Calculated properties

1. monoclinic Mg2CdZnS4 [Cm, #8], R3m site ordering: DFT (r2SCAN) volume 22.5 Å³ per atom
2. orthorhombic Ca2LaPt2PdGa3 [Amm2, #38], P = 9 GPa: DFT (r2SCAN) volume 18.8 Å³ per atom
3. RbSeO2F [P21/m], -0.8% biaxial strain in the (001) plane: MACE-MPA-0 (machine-learned potential) volume 22.4 Å³ per atom
4. trigonal PdTl2F6 [P-3m1, #164]: DFT-PBEsol volume 15.6 Å³ per atom
5. MoWSi2C4 [P3m1]: DFT-PBEsol volume 11.4 Å³ per atom
6. orthorhombic Cs2AuBi [Cmcm, #63], biaxially strained by +1.5% in the (100) plane: MACE-MPA-0 (machine-learned potential) volume 46.7 Å³ per atom
7. orthorhombic Ta2RhPt [Cmmm, #65]: DFT (r2SCAN) volume 15.9 Å³ per atom
8. monoclinic Au7In2Ga2 [C2/m, #12], P = 5 GPa: DFT (r2SCAN) volume 19.0 Å³ per atom
9. tetragonal C4H12Cl2CoN20 [P4nc, #104], P = 16 GPa: DFT (r2SCAN) volume 7.6 Å³ per atom; vs observed: C4H12Cl2CoN20 (P4nc) at ambient pressure: volume = 10.23 Å³/atom (153 K, diffraction)
10. CaBe2Ge2-type LaPt2Ge2: DFT-PBEsol volume 19.1 Å³ per atom
11. orthorhombic BaMg5Ga2 [Immm, #71]: SevenNet-0 (machine-learned potential) volume 25.6 Å³ per atom
12. cubic CuAlF4 [P-43m, #215]: DFT (LDA) volume 12.7 Å³ per atom